{"formula": "RuMn", "sg": "Pm-3m", "xc": "PET-OMat-S (machine-learned potential)", "bulk modulus B [GPa]": 225}
{"formula": "CrSbS₃ (chromium antimony trisulfide)", "case": "ultrathin sheet, biaxial strain ε∥ = +1.2%", "xc": "LDA", "near-Fermi-level density of states (DOS, window half-width ≈ 0.2 eV) [states/eV per atom]": 0.522, "spin polarization near EF [%]": 72.79, "maximum local spin moment [μ_B]": 2.436}
{"formula": "InGaP2", "sg": "P3m1", "case": "-0.8% biaxial strain in the (0001) plane", "xc": "GGA-PBEsol", "E_strain [meV atom⁻¹]": 1.530, "mean in-plane normal stress in the tension-positive convention [GPa]": -1.306}
{"formula": "NiMnPtFe", "sg": "Pmmm, #47", "xc": "r²SCAN", "remark": "doubtful: it includes the strain energy of another functional's geometry", "enthalpy of formation [eV/atom]": -0.3}
{"formula": "rock-salt lanthanum monoantimonide", "xc": "GGA-PBEsol", "ρ [g/cm3]": 6.455, "mean nearest-neighbour distance [Å]": 3.225, "length of lattice vector a [Å]": 6.449, "mean bond length between the Sb site and its 6 nearest neighbours [Å]": 3.225, "measured": "a = 6.501 Å"}
{"formula": "ordered Cd₀.₅Hg₀.₅S₀.₅Te₀.₅", "sg": "Pmm2, #25", "xc": "PET-MAD-S 1.6 (machine-learned potential)", "remark": "without LO-TO splitting", "highest-frequency Γ mode without LO–TO splitting [cm-1]": 252}
{"formula": "D03 GaMn₃", "case": "+0.5% equibiaxial strain in (001)", "xc": "GGA-PBE", "remark": "not the ground state", "V/N [A^3/atom]": 12}
{"formula": "2H-Si₀.₅Ge₀.₅", "case": "+1.2% equibiaxial strain in (11-20)", "xc": "GFN1-xTB (tight binding)", "remark": "without LO-TO splitting", "highest-frequency Γ mode without LO–TO splitting [cm-1]": 327, "measured": "Si0.5Ge0.5 (diamond-type random alloy, Fd-3m): highest zone-centre phonon 490 cm⁻¹ (film, 300 K, Raman scattering)"}